{"compound": "HfTaNbC3", "space_group": "Imm2", "system": "(010) surface, 9.0 Å film", "method": "PBEsol", "surface energy [J/m2]": 1.75}
{"compound": "SiGe7", "space_group": "P-43m", "method": "Tersoff (force field)", "volume [Å³/atom]": 22.3}
{"compound": "orthorhombic PdCo(1 0 0) slab", "space_group": "Pmmn", "system": "5.3 Å thick", "method": "PBEsol", "density of states within about 0.2 eV of the Fermi level [states/eV per atom]": 1.038, "spin polarisation near the Fermi level [%]": -70.04, "largest spin moment on one atom [μB]": 2.043}
{"compound": "wurtzite indium arsenide", "observed": "a = 4.274 Å (wurtzite)", "method": "PBEsol", "lattice constant a [Å]": 4.295, "lattice constant c [Å]": 7.058}
{"compound": "hexagonal Laves phase zirconium dialuminide", "method": "MS2", "density of states within about 0.4 eV of the Fermi level [states/eV per atom]": 0.347}
{"compound": "WP2", "space_group": "C2/m", "system": "(100) surface, 11.2 Å film", "method": "PBE", "surface energy [J/m2]": 1.52}
{"compound": "trigonal NbWS2Se2", "space_group": "P3m1", "system": "Bi substitutional on Se (BiSe) (next to 3 Nb), 12.5% Bi doping", "method": "r²SCAN", "density of states within about 0.4 eV of the Fermi level [states/eV per atom]": 0.258}
{"compound": "orthorhombic Zr3HfO8", "space_group": "Pmm2", "system": "F substitutional on O (FO) (site 6 of 6), 12.5% F doping", "method": "AM05", "calculated widest gap near the Fermi level [eV]": 3.534, "calculated gap between filled and empty levels [eV]": 0.000}
{"compound": "thortveitite-type indium germanate(1 1 0) slab", "system": "10.6 Å thick", "observed": "bulk In2Ge2O7 (C2/m): band gap = 4.43 eV", "method": "HSE06@PBE", "calculated band gap [eV]": 3.20}
{"compound": "CoFe", "space_group": "Cmmm", "observed": "CoFe (CsCl type (B2), Pm-3m): saturation moment per atom = 2.35 μB (atomically ordered)", "method": "RPBE", "magnetic moment [μB/atom]": 2.19}
{"compound": "Sc3Al2N5", "space_group": "Immm", "method": "LDA", "hole mass (harmonic mean over directions) [m_e]": 0.396}
{"compound": "zincblende tin carbide", "space_group": "F-43m", "method": "PBE", "lattice constant a [Å]": 5.079, "density [g/cm³]": 6.628, "mean distance to the nearest neighbour [Å]": 2.199, "mean distance from Sn to its 4 nearest neighbours [Å]": 2.199}
{"compound": "rhombohedral MgGaInO4", "space_group": "R3m", "system": "neutral Ga interstitial (Ga(i)), relative to the pure elements, supercell of 28 atoms", "method": "LDA", "formation energy [eV]": 4.60}
{"compound": "orthorhombic NiPtSi2(0 1 0) slab", "space_group": "Pmn21", "system": "10.8 Å thick", "method": "PBE", "mean distance to the nearest neighbour [Å]": 2.348, "distance between the film's outermost nuclei [Å]": 9.716, "shortest distance between two atoms [Å]": 2.297}
{"compound": "orthorhombic NbTiO4(0 1 0) slab", "space_group": "Cmmm", "system": "10.0 Å thick", "method": "r²SCAN", "surface energy [J/m2]": 0.70}
{"compound": "In2NP", "space_group": "P3m1", "system": "(11-20) surface, 7.6 Å film", "method": "PBEsol+D3(BJ)", "ionization potential [eV]": 5.22}
{"compound": "rhombohedral Al2GaInO6", "space_group": "R3", "method": "RPBE", "remark": "doubtful: it includes the strain energy of another functional's geometry", "formation energy [eV/atom]": -2.07}
{"compound": "BiInSe2Te", "space_group": "R3m", "system": "sheet, 1 layer", "method": "LDA", "calculated smallest direct gap [eV]": 0.348}
{"compound": "orthorhombic CrTiH(0 1 0) slab", "space_group": "Amm2", "system": "8.0 Å thick", "method": "PBEsol", "remark": "doubtful", "density of states within about 0.2 eV of the Fermi level [states/eV per atom]": 0.950}
{"compound": "cubic Pt6CaSrO8", "space_group": "Pm-3", "method": "PBE+rVV10L", "remark": "doubtful: it includes the strain energy of another functional's geometry", "energy of mixing from CaPt3O4 and SrPt3O4 in the Pm-3n structure [meV/atom]": -6.404}
{"compound": "rutile iridium oxide", "system": "H substitutional on O (HO), 1-in-16 replacement", "method": "SevenNet-l3i5 (machine-learned potential)", "substitution energy [eV]": 3.07}
{"compound": "CoCrSi2", "space_group": "P21", "system": "(001) surface, 9.1 Å film", "method": "PBE", "magnetic moment [μB/atom]": 0.44}
{"compound": "wolframite-type MgWO4", "space_group": "P2/c", "system": "(001) surface, 10.0 Å film", "observed": "bulk MgWO4 (P2/c): band gap = 4.95 eV (77 K, excitation threshold of thermally stimulated luminescence)", "method": "HSE06@PBE", "calculated smallest direct gap [eV]": 5.488}
{"compound": "W2CoB2", "space_group": "Immm", "system": "(100) surface, 6.3 Å film", "method": "PBEsol", "surface energy [J/m2]": 4.23}
{"compound": "β-silicon nitride", "system": "neutral N-site vacancy (VN) (site 2 of 2), 28-atom host supercell", "observed": "undoped Si3N4 (amorphous): band gap = 5.0 eV (approximate value)", "method": "RPBE", "calculated widest gap near the Fermi level [eV]": 1.050, "calculated gap between filled and empty levels [eV]": 0.000}
{"compound": "hexagonal GaInSc4(11-20) slab", "space_group": "P-6m2", "system": "5.0 Å thick", "method": "PBE", "work function [eV]": 3.46}
{"compound": "tetragonal HfTi2CN2", "space_group": "I4mm", "system": "neutral Ti on the Hf site (TiHf), relative to the pure elements, supercell of 30 atoms", "method": "PET-OMat-S (machine-learned potential)", "formation energy [eV]": 0.20}
{"compound": "orthorhombic NbTaO5", "space_group": "Pmc21", "system": "F substitutional on O (FO) (next to 1 Nb and 2 Ta), 1-in-20 replacement", "method": "SevenNet-0 (machine-learned potential)", "substitution energy [eV]": -0.41}
{"compound": "tetragonal platinum(II) sulfide(1 0 1) slab", "system": "12.2 Å thick", "observed": "bulk PtS (P42/mmc): optical gap = 0.8 eV (300 K, direct)", "method": "PBE0@PBE", "calculated smallest direct gap [eV]": 2.169}
{"compound": "VSiC2", "space_group": "P63mc", "system": "neutral C vacancy (next to 3 Si and 1 V), 32-atom cell, from the pure elements", "method": "PBEsol", "formation energy [eV]": 1.80}
{"compound": "monoclinic InNa5S4", "space_group": "P21/m", "method": "PBEsol", "lattice constant a [Å]": 6.700, "lattice constant b [Å]": 8.755, "lattice constant c [Å]": 7.807, "density [g/cm³]": 2.597, "mean distance to the nearest neighbour [Å]": 2.620, "β of the conventional cell [°]": 91.07}
{"compound": "cubic Pb3SnCs4Br12", "space_group": "Im-3m", "method": "PBEsol", "calculated band gap [eV]": 1.02}